Computed values

Formula	Symmetry	Case	Method	Remark	Result	experiment
ZnSnPBi	I2₁2₁2₁, #24	-	GGA-PBEsol	-	volume 27.5 Å^3/atom	-
ordered GeS₀.₂₅Se₀.₂₅Te₀.₅	-	2D form	LDA	doubtful	ionization potential (IP) 4.80 eV	-
NbAlCa₂O₆	P4/mmm, #123	on the lattice of Sr2AlNbO6	GGA-PBEsol	-	⟨d_NN⟩ 2.061 Å; average distance from the Ca site to its 12 nearest neighbors 2.779 Å	-
PtCs₂C₂	P3̄m1, #164	+4.5% uniaxial strain along [0001]	GGA-PBEsol	-	computed lowest direct bandgap 1.628 eV	-
cubic perovskite AlYO₃	Pm3̄m, #221	-	GGA-PBEsol	-	effective mass of electrons 0.44 m0	-
CdBr₂	-	2D form, -0.75% biaxial strain in its plane	GGA-PBE	-	ionization potential (IP) 7.25 eV	-
Au₂In₂O₃S₃	C2, #5	-2% biaxial strain in the (100) plane	SevenNet-0 (machine-learned potential)	-	strain energy E_s 1.694 meV/atom; avg. in-plane stress (+ = tension) -0.724 GPa	-
Sn₂Au₂Ag₃Pd	Pm, #6	+0.5% biaxial strain in the (010) plane	GGA-PBE	-	volume 18.9 Å^3/atom	-
Ga₂InAs₃	Cm, #8	-	PET-MAD-S 1.6+D3(BJ) (machine-learned potential)	-	volume 24.3 Å^3/atom	-
33R-SiC	-	-1% uniaxial strain along [1-100]	Tersoff (force field)	-	strain energy E_s 1.459 meV/atom; stress along the uniaxial loading direction (positive for tension) -4.519 GPa	-
AlBNSb	P6̄m2, #187	-	PBE+D3(BJ)	-	compression modulus 74 GPa	-
BiSbTe₃	R3m, #160	-	SevenNet-l3i5+D3(BJ) (machine-learned potential)	-	formation enthalpy -0.19 eV atom⁻¹	-
YB₆	Pm3̄m, #221	-	r²SCAN	-	lattice constant a 4.090 Å; ρ 3.732 g/cc; ⟨d_NN⟩ 1.823 Å	a = 4.102 Å (CaB6 type, single crystal, X-ray diffraction), density 3.72 g/cm³ (288 K)
ZrHf₂SiO₈	P2, #3	on the lattice of Hf2ZrTiO8	GGA-PBE	-	effective mass of electrons 1.06 m0	-
ceria (CeO₂)	-	+1% biaxial strain in the (001) plane	GGA-PBEsol	-	strain energy E_s 2.866 meV/atom; avg. in-plane stress (+ = tension) 3.889 GPa	-
Cd₃Na₂Te₄	P4̄3m, #215	-	PET-OMat-S (machine-learned potential)	without LO-TO splitting	highest optical phonon frequency at Γ 212 cm⁻¹	-
Ni₂B	I4/mcm, #140	-	GGA-PBE	-	lattice constant a 4.975 Å; c 4.264 Å; ρ 8.069 g/cc; ⟨d_NN⟩ 2.133 Å; shortest B–neighbor distance in the first coordination shell 2.132 Å; distance from boron to the furthest atom in its first coordination sphere 2.133 Å	a = 4.99 Å, density 7.9 g/cm³ (298 K)
ordered PbZr₀.₅Ti₀.₅O₃	Pmm2, #25	+1.5% biaxial strain in the (010) plane	LDA	-	strain energy E_s 3.859 meV/atom; avg. in-plane stress (+ = tension) 2.991 GPa	-
WVNbSe₈	Cm, #8	-	GGA-PBEsol	-	near-Fermi-level density of states (DOS, window half-width ≈ 0.4 eV) 0.327 states/eV per atom	-
Ta₅P₆	P6₃/mcm, #193	+1% uniaxial strain along [11-20]	GGA-PBE	-	near-Fermi-level density of states (DOS, window half-width ≈ 0.4 eV) 0.419 states/eV per atom; strain energy E_s 0.905 meV/atom; stress along the uniaxial loading direction (positive for tension) 1.845 GPa	-
Ag₄AsCl	R3̄m, #166	-	MS2	doubtful: it includes the strain energy of another functional's geometry	formation enthalpy 0.10 eV atom⁻¹	-
WSe₂	-	2D form	r²SCAN	-	average in-plane Young's modulus Y_2D 124.8 N/m	-
Ba₂AsVO₆	P4/mmm, #123	-	r²SCAN	-	magnetic moment per atom 0.06 μ_B/atom	-
ordered SrZr₀.₅Ti₀.₅O₃	P4/mmm, #123	-	LDA	doubtful	directional harmonic mean hole mass ⟨1/m_h*⟩⁻¹ 1.221 m0	-
SnCaSe₂	R3̄m, #166	+0.75% biaxial strain in the (11-20) plane	SevenNet-l3i5 (machine-learned potential)	-	volume 28.2 Å^3/atom	-
Ge5SiN8	R-3m	-	PET-OMat-S (machine-learned potential)	-	VRH shear modulus G 177.7 GPa; Hill Young's modulus E_H 417.7 GPa; C11 487.7 GPa; C12 104.2 GPa; C13 48.86 GPa; C33 548.8 GPa	-
SiZrCrN₃	P3m1, #156	-	GGA-PBE	-	ρ 6.123 g/cc; ⟨d_NN⟩ 2.014 Å; lattice constant a 2.920 Å; c 7.837 Å; average distance from the Si site to its 6 nearest neighbors 1.966 Å	-
Zn3SeTe2	P3m1	-	r2SCAN+rVV10	-	directional harmonic mean hole mass ⟨1/m_h*⟩⁻¹ 0.295 m0	-
AlNi	R3̄m, #166	-	r²SCAN	-	volume 12.2 Å^3/atom	AlNi (Pm-3m): volume 11.96 Å³/atom (diffraction)
Bi₃Al₂In	P3m1, #156	-	GGA-PBEsol	without LO-TO splitting	highest optical phonon frequency at Γ 281 cm⁻¹	-
ordered SnSi₁.₅Ge₀.₅C₂	P3m1, #156	-	GGA-PBE	-	near-Fermi-level density of states (DOS, window half-width ≈ 0.2 eV) 0.160 states/eV per atom	-
Hf3Zr3N4O6	Cm	+1% uniaxial strain along [010]	GGA-PBE	doubtful	directional harmonic mean hole mass ⟨1/m_h*⟩⁻¹ 1.505 m0	-